We ran GGA-PBEsol on triclinic Ca2Re8BeB7 in P1 and found that its volume is 13 Å³/atom.
When rhombohedral Sc2SnTe in R-3m is calculated with r2SCAN+rVV10, the volume is 25 Å³/atom.
When Ra8Hg4Sn3Bi in Pm-3m is calculated with r²SCAN, the volume is 41 Å³/atom.
We ran HSE on orthorhombic Na2Si2S5 in Pbcn and found that its volume is 27 Å³/atom. As measured, Na2Si2S5 (Cmcm) has a volume of 23.18 Å³/atom (diffraction).
We ran r2SCAN+U on tetragonal UWO6 in P4 and found that its volume is 16 Å³/atom.
We ran r²SCAN on cubic La4NiTe4 in P-43m and found that its volume is 31 Å³/atom.
We ran r²SCAN on monoclinic CoSbTe in P2_1/c and found that its volume is 21 Å³/atom.
When tetragonal Na3MgP in P4/nmm is calculated with r²SCAN, the volume is 28 Å³/atom.